Task: estimate the TM result for a neutral Au-site vacancy (V_Au) (10-fold site) in Au5AgSb (P4/mmm) (28-site supercell, all Δμ = 0 relative to the elemental phases) (remark: doubtful: it includes the strain energy of another functional's geometry).
Answer: energy of formation 0.83 eV

Q: What does HSE give for the (10-10) surface of Y3ZnGa2 (P-3m1) (12.9 Å film)?
A: The mean density of states in a window of roughly ±0.2 eV centred on EF is 0.539 states/eV per atom.

Task: estimate the GGA-PBEsol result for the (10-11) surface plane of Co2NiCu2 (R-3m) (4.3 Å thick).
Answer: E_vac − EF 4.66 eV

Task: estimate the HSE06+D3(BJ) result for the neutral H interstitial (H_i) in Hf2TiSnS8 (P3m1) (simulation box of 36 atoms).
Answer: calculated widest DOS gap near the Fermi level EF 1.033 eV and calculated HOMO-LUMO energy gap ΔEHL 0.000 eV

Task: estimate the HSE result for VCrGe2O8 (Imm2) (remark: doubtful).
Answer: calculated band-gap energy 1.66 eV

Q: What does DFT-LDA give for the (001) surface plane of TiTa (P4/nmm) (19.3 Å thick)?
A: The E_vac − EF is 3.54 eV.

Task: estimate the r²SCAN result for a neutral Pt-site vacancy (V_Pt) in Y2PtSi (Amm2) (simulation box of 24 atoms).
Answer: average outward breathing displacement of the defect's nearest neighbours 0.048 angstrom and largest displacement magnitude among host-lattice atoms 0.130 angstrom

Task: estimate the GGA-PBEsol result for a Fe-on-Co substitution (Fe_Co) in Mo3Co (Pm-3n) (on 1 of 8 sublattice sites).
Answer: energy of substitution -0.05 eV

Q: What does r²SCAN give for VPd5Cu4 (P4/mmm)?
A: The calculated band-gap energy is 0.00 eV.

Q: What does DD-r2SCANH give for Pd substituting for Ta in Ta2O5 (Cmmm) (25% Pd) (remark: doubtful)?
A: The calculated widest DOS gap near the Fermi level EF is 1.059 eV and the calculated HOMO-LUMO energy gap ΔEHL is 1.059 eV.
Measurements on undoped Ta2O5 (phase not stated) find a band gap of 3.9 eV.

Task: estimate the GGA-PBEsol result for a slab model of the (101) surface of V5W4Ru (~9 Å slab cut parallel to {510} of the cubic parent structure, with Ta occupying the outermost V sites).
Answer: E_vac − EF 3.94 eV

Q: What does PBEsol+D3(BJ) give for a Bi-on-Te substitution (Bi_Te) in CdGa2Se2Te2 (C2) (on 1 of 10 sublattice sites)?
A: The calculated HOMO-LUMO energy gap ΔEHL is 0.115 eV.

Q: What does GGA-PBEsol give for Au4Ag (I4/mmm)?
A: The mean density of states in a window of roughly ±0.4 eV centred on EF is 0.253 states/eV per atom.

Q: What does PBEsol+DMFT give for the (001) surface of CrAl12 (Im-3) (7.5 Å film)?
A: The maximum PM-phase persistent d-shell moment is 1.284 μB, the maximum instantaneous local moment of a d shell is 2.357 μB and the quasiparticle mass enhancement factor m*/mb is 1.546.

Q: What does RS-DDH give for a neutral Te-site vacancy (V_Te) (site 2 of 2) in Li2In2STe3 (C2) (simulation box of 32 atoms)?
A: The calculated widest DOS gap near the Fermi level EF is 2.079 eV and the calculated HOMO-LUMO energy gap ΔEHL is 2.079 eV.

Task: estimate the r²SCAN result for Nb5VMoMn (Amm2).
Answer: mass density 8.557 g cm⁻³, mean distance to the closest neighbouring atom 2.718 angstrom, lattice parameter a 3.169 angstrom, unit-cell edge length b 6.341 angstrom, cell length c 12.87 angstrom and average nearest-neighbor distance around Nb (CN = 14) 2.948 angstrom

Task: estimate the r2SCAN+rVV10 result for the (111) surface plane of RhNi3 (Pm-3m) (8.2 Å thick) (remark: doubtful).
Answer: E_vac − EF 5.01 eV

Q: What does DFT-LDA give for the (010) surface plane of CoNiCu4 (Cm) (4.9 Å thick) (remark: doubtful: it includes the strain energy of another functional's geometry)?
A: The surface energy is 2.76 J/m².

Q: What does HISS give for the (11-20) surface plane of hexagonal Gd2O3 (5.6 Å thick)?
A: The calculated band-gap energy is 3.62 eV.
Experimentally, bulk Gd2O3 (Ia-3) has a band gap of 5.4 eV (at an unstated temperature).

Q: What does HSE give for a neutral Ga-site vacancy (V_Ga) in ordered Sc3In0.5Ga0.5 (P4/mmm) (32-site supercell, all Δμ = 0 relative to the elemental phases) (remark: doubtful: it includes the strain energy of another functional's geometry)?
A: The energy of formation is 3.81 eV.

Q: What does MEAM (force field) give for Mn3Fe5 (Pmm2)?
A: The G_VRH is 40.79 GPa, the polycrystalline Young's modulus (Hill) is 112.7 GPa, the ν (Hill average) is 0.381, the longitudinal sound speed in the polycrystalline material is 5.258 km/s, the S-wave velocity of the polycrystalline material is 2.303 km/s and the elastic-constant Debye temperature TD is 338.3 K.

Q: What does r²SCAN give for a neutral Pd vacancy in La2PdAs (Cmcm) (32-atom cell)?
A: The mean density of states in a window of roughly ±0.4 eV centred on EF is 0.604 states/eV per atom.

Task: estimate the r²SCAN result for the (110) surface plane of Ni (Fm-3m) (6.1 Å thick).
Answer: E_vac − EF 4.46 eV
As measured, it has a work function of 5.04 eV (fcc, single crystal, (110) face, photoemission).

Task: estimate the GGA-PBEsol result for a neutral native U interstitial (U_i) in UCd2O5 (C2/c) (simulation box of 32 atoms).
Answer: net magnetic moment of the simulation cell (spin only) 5.942 μB